wolframite-type gallium tantalate (P2/c, no. 13), Zr-for-Ga substitution, 12.5% Zr doping; HSE06; computed widest gap near the Fermi level: 4.945 eV; computed gap between filled and empty levels: 0.000 eV [lab value: undoped GaTaO4 (P2/c): band gap = 4.61 eV (powder, diffuse reflectance)]
ordered Hf0.5Zr0.5O2 (I4_1md, no. 109), neutral O vacancy (site 2 of 5), 48 atoms/cell; LDA; computed widest gap near the Fermi level: 2.664 eV; computed gap between filled and empty levels: 1.030 eV
Mg3CdZn2S6 (Cm, no. 8), Bi-for-Mg substitution (site 1 of 3), 1 out of 9; r2SCAN; computed widest gap near the Fermi level: 1.247 eV; computed gap between filled and empty levels: 0.887 eV
In6AsSb5 (C2, no. 5); HSE06; computed widest gap near the Fermi level: 0.325 eV; computed gap between filled and empty levels: 0.325 eV
cation-ordered rock-salt lithium orthoniobate, Y-for-Nb substitution, 1 out of 4; optPBE-vdW; computed widest gap near the Fermi level: 3.628 eV; computed gap between filled and empty levels: 0.000 eV
AuCoS2 (R-3m, no. 166), Mn-for-Co substitution, 1 out of 7; HSE06; computed widest gap near the Fermi level: 0.442 eV; computed gap between filled and empty levels: 0.442 eV; net spin moment of the cell: 4 μB; largest spin moment on one atom: 3.866 μB
SnGe6STe6 (Cm, no. 8), neutral Ge vacancy (site 5 of 6), 42 atoms/cell; PBEsol; computed widest gap near the Fermi level: 0.428 eV; computed gap between filled and empty levels: 0.000 eV
ordered In0.25Ga0.75P0.25As0.75 (Pmm2, no. 25), Pb-for-Ga substitution (next to 3 As and 1 P), 1 out of 12; SCAN+rVV10; computed widest gap near the Fermi level: 0.267 eV; computed gap between filled and empty levels: 0.000 eV
delafossite LaCuO2 (R-3m), Rh substituting for Cu, 1 in 8; HSE06 (remark: doubtful); computed widest gap near the Fermi level: 2.271 eV
AgCd2AlO4 (I-42m), Bi substituting for Cd, 1 in 8; vdW-DF-cx; computed widest gap near the Fermi level: 0.719 eV; computed gap between filled and empty levels: 0.000 eV
CuTi2O5 (C2/c), neutral Cu vacancy, 32-atom cell; HSE06; computed widest gap near the Fermi level: 0.759 eV; computed gap between filled and empty levels: 0.406 eV; net spin moment of the cell: 1 μB; largest spin moment on one atom: 0.982 μB
CdZnS2 (Pmm2), As substituting for S (next to 4 Cd), 1 in 12; HSE06; computed widest gap near the Fermi level: 1.496 eV; computed gap between filled and empty levels: 0.000 eV
2H-WSe2 (P63/mmc); HSE06+D3(BJ); computed widest gap near the Fermi level: 1.216 eV; computed gap between filled and empty levels: 1.216 eV [lab value: band gap = 1.3 eV (2H, time-resolved ARPES)]
strontium orthostannate (Cmce, no. 64), Bi-for-Sn substitution, 1 out of 4; HSE06; computed widest gap near the Fermi level: 2.026 eV; computed gap between filled and empty levels: 0.953 eV; net spin moment of the cell: 1 μB; largest spin moment on one atom: 0.206 μB [lab value: undoped Sr2SnO4 (Cmce): optical gap = 4.6 eV (roughly, at an unstated temperature, by optical absorption)]
Cs2Bi2O5 (P1, no. 1), N-for-O substitution (site 5 of 5), 20% N doping; r2SCAN (remark: doubtful: the result may have an error that comes from the set-up or the analysis); computed widest gap near the Fermi level: 1.419 eV
HfSn2S6 (P-3m1, no. 164); DD-PBE0; computed widest gap near the Fermi level: 1.922 eV; computed gap between filled and empty levels: 1.922 eV
Ba3SrNb2O9 (P-3m1), Lu substituting for Ba (12-fold site), 1 in 9; HSE06; computed widest gap near the Fermi level: 4.175 eV; computed gap between filled and empty levels: 0.000 eV
germanium disulfide (I-42d, no. 122), vanadium-for-Ge substitution, 1 out of 16; HSE06; computed widest gap near the Fermi level: 2.348 eV; computed gap between filled and empty levels: 2.348 eV; net spin moment of the cell: 1 μB; largest spin moment on one atom: 0.999 μB [lab value: undoped GeS2 (phase not stated): band gap = 3.4 eV]
RbSnCl2I (P-1, no. 2), neutral Cl vacancy, 30 atoms/cell; sX-LDA; computed widest gap near the Fermi level: 1.315 eV; computed gap between filled and empty levels: 0.859 eV; net spin moment of the cell: 1 μB; largest spin moment on one atom: 0.313 μB
Cd3Zn3S2Se4 (Pm, no. 6), P-for-S substitution (next to 2 Cd and 2 Zn), 1 out of 4; vdW-DF3-opt1; computed widest gap near the Fermi level: 0.562 eV; computed gap between filled and empty levels: 0.000 eV
NaPbIrH6 (F-43m, no. 216); r2SCAN+rVV10; computed widest gap near the Fermi level: 2.222 eV; computed gap between filled and empty levels: 2.222 eV
BaIn2O4 (P2_1/m, no. 11); PBEsol; computed widest gap near the Fermi level: 2.221 eV; computed gap between filled and empty levels: 2.221 eV [lab value: BaIn2O4 (monoclinic, P21/c): band gap = 2.8 eV (powder, diffuse reflectance)]
Ba2Ca2PBiO (I4mm, no. 107), neutral Ba vacancy (14-fold site), 35 atoms/cell; HSE06 (remark: doubtful: the moment doesn't fit the electron count, so bands are partly filled on this k-mesh); computed widest gap near the Fermi level: 1.050 eV; computed gap between filled and empty levels: 0.000 eV; net spin moment of the cell: 1 μB; largest spin moment on one atom: 0.301 μB
Al5As4Sb (Imm2), neutral Sb-on-Al antisite (next to 4 As), 30-atom cell; r2SCAN; computed widest gap near the Fermi level: 0.423 eV; computed gap between filled and empty levels: 0.331 eV